DFT results

1. ZrTi2O6 (C2), +1.5% biaxial strain in the (100) plane: CHGNet 0.3.0 (machine-learned potential) volume per atom 22.1 Å^3/atom
2. Ge3Si3N8 (R3), +0.75% equibiaxial strain in (0001): LDA volume per atom 10.2 Å^3/atom
3. CuPt-ordered InGaP2 (R3m), -0.75% equibiaxial strain in (0001): mBJ computed VBM–CBM gap 1.55 eV [measured: unstrained InGaP2 (R3m): band gap 1.8 eV (spontaneously ordered sample, approximate value)]
4. Zr2InC MAX phase: revTPSS mean density of states in a window of roughly ±0.2 eV centred on EF 0.279 states/eV per atom
5. PtS2 (platinum disulfide), nanosheet: r2SCAN EA 4.63 eV
6. AlInN2 (R-3m): WC CBM effective mass 0.16 m₀
7. AlGa3P4 (P-43m): r2SCAN CBM effective mass 0.32 m₀
8. SrMnSbF (P4/nmm), uniaxial strain ∥ [001]: -3%: PBEsol volume per atom 20.5 Å^3/atom
9. Ag (Fm-3m): PBE incompressibility 91 GPa [measured: bulk modulus 105 GPa (adiabatic)]
10. B2NSb (P-6m2): LDA volume per atom 14.9 Å^3/atom
11. InGaTe2 (P4/mmm): PET-MAD-S 1.6 (machine-learned potential) volume per atom 27.8 Å^3/atom
12. Al3Ga3As4Bi2 (Cm): PBE volume per atom 26.5 Å^3/atom
13. Ta3WC4 (C2/c): r2SCAN volume per atom 11.0 Å^3/atom
14. CdSb (cadmium antimonide) (Pbca), +1.5% equibiaxial strain in (001): LDA volume per atom 28.0 Å^3/atom [measured: unstrained CdSb (Pbca): volume 28.46 Å³/atom (diffraction)]
15. HgZn3Se2Te2 (Pmm2), uniaxial strain ∥ [100]: +1.5%: Stillinger-Weber (force field) (remark: without LO-TO splitting) highest phonon wavenumber at q = 0 (without LO–TO splitting) 305 cm^-1
16. LiNb2AgO6 (R32): PBEsol volume per atom 11.3 Å^3/atom
17. WSTe (R3m), +0.5% equibiaxial strain in (0001): optB88-vdW strain energy per atom 0.713 meV per atom, mean in-plane normal stress in the tension-positive convention 1.018 GPa
18. InGaAlAs3 (Cm): LDA harmonic average of the effective mass of holes over crystal directions 0.075 m₀
19. Ni (Fm-3m), -1.5% biaxial strain in the (001) plane: PBE mean density of states in a window of roughly ±0.2 eV centred on EF 1.675 states/eV per atom, Fermi velocity averaged over the Fermi surface 2.800 10⁵ m/s, electron spin polarization in an energy window around EF -79.88 %, largest local spin magnetic moment μ_spin 0.660 μB, strain energy per atom 4.486 meV per atom, mean in-plane normal stress in the tension-positive convention -4.259 GPa [measured: unstrained Ni (Fm-3m): ordered moment 0.62 μB (for Ni, neutron scattering)]
20. TaSi2C2Sn (P3m1): LDA mean density of states in a window of roughly ±0.2 eV centred on EF 0.556 states/eV per atom
21. Ba (Im-3m): revPBE Poisson's ratio (Voigt–Reuss–Hill average) 0.192, polycrystalline longitudinal sound velocity 2.070 km/s, polycrystalline shear wave velocity 1.278 km/s, ΘD (elastic) 103.3 K [measured: Poisson's ratio 0.28 (bcc), longitudinal speed of sound 2080 m/s, or 2.08 km/s (295 K), transverse speed of sound 1160 m/s (295 K), Debye temperature 110 K (approximate value)]
22. wurtzite gallium arsenide (P6_3mc): PBEsol second-order elastic constant C33 154.9 GPa, second-order elastic constant C44 34.67 GPa, Poisson's ratio (Voigt–Reuss–Hill average) 0.245, empirically predicted hardness HV 6.463 GPa, polycrystalline longitudinal sound velocity 4.890 km/s, polycrystalline shear wave velocity 2.842 km/s [measured: GaAs (F-43m): Poisson's ratio 0.24, longitudinal speed of sound 5.15 km/s (acoustic velocity for backward Brillouin scattering), transverse speed of sound 3.35 km/s (300 K); GaAs (phase not stated): Knoop hardness 750 kgf/mm² (single crystal, 25 g indentation load)]
23. TaNbC2 (P3m1): PET-OMat-S (machine-learned potential) total energy with respect to the P-3m1 structure -3.62 meV per atom
24. In4Te5O (Cm): r2SCAN CBM effective mass 0.19 m₀